HSEsol predicts that rutile HfO2 (space group P42/mnm) (+2.4% uniaxial strain along [100]) has a calculated band gap of 5.49 eV. As measured, unstrained HfO2 (phase not stated) has a band gap of 5.8 eV.
DFT (PBEsol) gives Cu2ScAlO4 (space group C2/m, monoclinic) (in the unit cell of Cu2InAlO4) a calculated band gap of 1.85 eV.
HSE06 hybrid DFT gives TiSiC2 (space group P63mc, hexagonal) a calculated band gap of 1.88 eV.
r2SCAN+rVV10 gives an atomically thin sheet of W2Se3Te (in-plane εxx = εyy = +2%) a calculated band gap of 1.30 eV.
GW (G0W0 from PBE) gives marcasite-type FeSe2 (space group Pnnm, orthorhombic) (uniaxially strained by +1.2% along [010]) (remark: doubtful: the k-points may have missed a band edge, or a crossing of bands) a calculated band gap of 0.55 eV. In the lab, unstrained FeSe2 (orthorhombic, Pnnm) shows a band gap of 1.0 eV.
MS2 gives Li3AlH6 (space group R-3) a calculated band gap of 4.20 eV.
DFT (PBE) predicts that ScInN2 (space group P4/mmm, tetragonal) (uniaxially strained by -0.5% along [001]) has a calculated band gap of 0.74 eV.
DFT (PBE) predicts that a sheet of CaH4ZnO4 (+0.5% biaxial strain in its plane) has a calculated band gap of 2.85 eV.
r2SCAN+D3(BJ) predicts that GeC (space group Imm2, orthorhombic) has a calculated band gap of 0.00 eV.
r2SCAN+SOC predicts that ZrSiGe2 (space group P-4m2) has a calculated band gap of 0.00 eV.
HSE06@PBE predicts that Sn3PtS8 (space group R-3m, rhombohedral) (+1.6% biaxial strain parallel to (0001), zero out-of-plane strain) (remark: doubtful: the step to a band edge, which was taken from another method's bands, may not hold here) has a calculated band gap of 1.82 eV.
revTPSS gives HfTe2 (space group P-3m1, trigonal) a calculated band gap of 0.00 eV.
DFT (PBEsol) gives AgCuI2 (space group P3m1, trigonal) a calculated band gap of 1.01 eV.
DFT (PBE) gives MgZnF4 (space group I41/amd, tetragonal) a calculated band gap of 4.33 eV.
GW (G0W0 from PBE) predicts that Janus SnSSe (space group P3m1, trigonal) has a calculated band gap of 1.36 eV. In experiments on SnSSe (alloy, P-3m1), the band gap is 1.59 eV (nanostructure, diffuse reflectance).
HSE06@PBE gives Cd3SeTe2 (space group I-4m2, tetragonal) (uniaxially strained by -1.2% along [100]) a calculated band gap of 1.25 eV.
HSE06 hybrid DFT gives MgCdSSe (space group Pmm2, orthorhombic) (-3% biaxial strain parallel to (001), zero out-of-plane strain) a calculated band gap of 2.87 eV.
HSE06@PBE gives GaPN2O (space group Cm, monoclinic) (+3% biaxial strain parallel to (001), zero out-of-plane strain) a calculated band gap of 4.47 eV.
PBE+D3(BJ) gives ZrSSe (space group P3m1, trigonal) a calculated band gap of 0.00 eV. As measured, ZrSSe (P-3m1) has a band gap of 1.46 eV (single crystal, n-type, approximate).
DFT-LDA gives CsRb3H2Br2 (space group I4/mmm, tetragonal) a calculated band gap of 2.66 eV.
DFT (PBE) predicts that K2Cd2PSb (space group P3m1, trigonal) has a calculated band gap of 0.00 eV.
HSE03 predicts that ScTaO4 (space group Cmmm, orthorhombic) has a calculated band gap of 3.90 eV.
DFT (PBE) gives CrMn3Ge4 (space group R3, rhombohedral) ([0001] axis strained by -3.6%, remaining dimensions unchanged) a calculated band gap of 0.00 eV.
TASK gives Mg2SnGeO6 (space group R3, rhombohedral) a calculated band gap of 4.27 eV.
DFT (PBE) gives TaNb2Ru3 (space group P4/mmm, tetragonal) (-3.6% biaxial strain parallel to (100), zero out-of-plane strain) a calculated band gap of 0.00 eV.
HSE06@PBE predicts that AgSe (space group Pnma, orthorhombic) has a calculated band gap of 1.00 eV.
HSE06@PBE gives Ba2InTaO6 (space group P4/mmm, tetragonal) (biaxially strained by -0.5% in the (110) plane) a calculated band gap of 2.25 eV.
HSE06@PBE gives BaCaF2Cl2 (space group P4mm, tetragonal) (uniaxially strained by -1.6% along [001]) a calculated band gap of 6.55 eV.
r2SCAN meta-GGA predicts that bixbyite In2O3 (space group Ia-3) has a calculated band gap of 1.66 eV. Measurements on it find a band gap of 2.8 eV (cubic).
DFT (PBEsol) gives InGa3As4 (space group P-4m2, tetragonal) (remark: doubtful: the gap is so narrow that the bands may be crossed or inverted) a calculated band gap of 0.08 eV. In the lab, In0.25Ga0.75As (alloy, F-43m) shows a band gap of 1.18 eV (film, strained on GaAs, optical measurement).
PBE+D3(BJ) gives B2NP (space group Pmm2) (at 0.5 GPa) a calculated band gap of 0.41 eV.
HSE06@PBE predicts that CaH12O6Br2 (space group P321, trigonal) (uniaxially strained by +1% along [0001]) has a calculated band gap of 5.52 eV.